{"compound": "Bi2SeS2", "space_group": "Immm, no. 71", "system": "holes", "method": "r²SCAN+SOC", "remark": "The undoped crystal's own electrons and holes change the coefficient by 10 μV/K or more up to 10¹⁹ per cm³ at 600 K and up to 10²⁰ at 900 K, and the second set's often at heavier doping and lower temperature too. Those values, of which some even have their sign reversed, hang on the gap, and on giving electrons and holes the same relaxation time. r2SCAN usually makes a gap too narrow. HSE06 gives these bands a gap of 0.41 eV", "Seebeck coefficient S at T = 300 K and doping concentration 1e+18 cm⁻³ [μV/K]": 446, "Seebeck coefficient S at T = 300 K and doping concentration 1e+19 cm⁻³ [μV/K]": 260, "Seebeck coefficient S at T = 300 K and doping concentration 1e+20 cm⁻³ [μV/K]": 119, "Seebeck coefficient S at T = 300 K and doping concentration 1e+21 cm⁻³ [μV/K]": 43}
{"compound": "monticellite (calcium magnesium orthosilicate)", "space_group": "Pnma, no. 62", "system": "electrons", "method": "HSE06+SOC", "Seebeck coefficient S at T = 600 K and doping concentration 1e+18 cm⁻³ [μV/K]": -483, "Seebeck coefficient S at T = 600 K and doping concentration 1e+19 cm⁻³ [μV/K]": -288, "Seebeck coefficient S at T = 600 K and doping concentration 1e+20 cm⁻³ [μV/K]": -117}
{"compound": "T′-Sm2CuO4", "space_group": "I4/mmm", "experiment": "electronic permittivity = 6.5 (single crystal, in the basal plane, 300 K, infrared reflectance)", "method": "HSE06", "electronic dielectric constant": 4.66, "optical refractive index": 2.16, "double refraction": 0.270, "reflectance R (hν < Eg)": 0.135, "αe [Å³ per formula unit]": 12.0}
{"compound": "monoclinic cobalt monogermanide", "space_group": "C2/m, no. 12", "method": "r²SCAN", "average on-site harmonic force constant for cobalt [N/m]": 181, "average on-site harmonic force constant for germanium [N/m]": 155}
{"compound": "chalcopyrite CuGaS2", "space_group": "I-42d", "system": "holes", "method": "PBEsol on HSE06 bands+SOC", "transport effective mass along the a axis at 300 K [m_0]": 1.1, "m*_cond (∥ c, 300 K) [m_0]": 0.66}
{"compound": "Bi2O6S", "space_group": "C2/c, no. 15", "system": "electrons", "method": "HSE06+SOC", "maximum PF/τ at 300 K [×10¹⁰ W/(m K² s)]": 5.3, "maximum PF/τ at 600 K [×10¹⁰ W/(m K² s)]": 16, "maximum PF/τ at 900 K [×10¹⁰ W/(m K² s)]": 25}
{"compound": "MoTiTe3F", "space_group": "P3m1, no. 156", "method": "r²SCAN+rVV10 and HSE06", "remark": "signs depend on the cell's orientation", "piezoelectric charge coefficient d15 [pC/N]": -10.5, "piezoelectric charge coefficient d22 [pC/N]": -0.1, "piezoelectric charge coefficient d31 [pC/N]": 1.6, "piezoelectric charge coefficient d33 [pC/N]": -9.7}
{"compound": "CuCaF5", "space_group": "C2/c, no. 15", "method": "r²SCAN and HSE06", "highest polar longitudinal optical phonon frequency [cm^-1]": 663}
{"compound": "enargite-type copper(I) tetrathiophosphate", "method": "r²SCAN", "band center of the strongest IR absorption [cm^-1]": 452, "intensity of the strongest IR band [km/mol]": 529, "total integrated IR intensity [km/mol]": 1593, "highest polar longitudinal optical phonon frequency [cm^-1]": 505}
{"compound": "Cu2Mg3(PO4)3", "space_group": "C2/c", "method": "r²SCAN and HSE06", "highest polar longitudinal optical phonon frequency [cm^-1]": 1168}
{"compound": "MoCr2SiO6", "space_group": "P1, no. 1", "system": "at 300 kelvin", "method": "r²SCAN+U", "median mean free path of heat-carrying phonons [nm]": 54, "median heat-carrier speed [km/s]": 4.3, "median relaxation time τ of the heat carriers [ps]": 10}
{"compound": "La4K5Si4O16F", "space_group": "I-4, no. 82", "system": "electrons", "method": "r²SCAN+SOC", "remark": "The electrons are so heavy that they may hop rather than move in bands, which the calculation assumes", "Seebeck coefficient S at T = 300 K and doping concentration 1e+18 cm⁻³ [μV/K]": -796, "Seebeck coefficient S at T = 300 K and doping concentration 1e+19 cm⁻³ [μV/K]": -597, "Seebeck coefficient S at T = 300 K and doping concentration 1e+20 cm⁻³ [μV/K]": -399, "Seebeck coefficient S at T = 300 K and doping concentration 1e+21 cm⁻³ [μV/K]": -200}